Calculated properties

Crystal	Symmetry	Method	Mean atomic volume [Å^3/atom]	expt.
ZrN	#194	r²SCAN	12.6	ZrN (Fm-3m): volume = 11.99 Å³/atom (diffraction)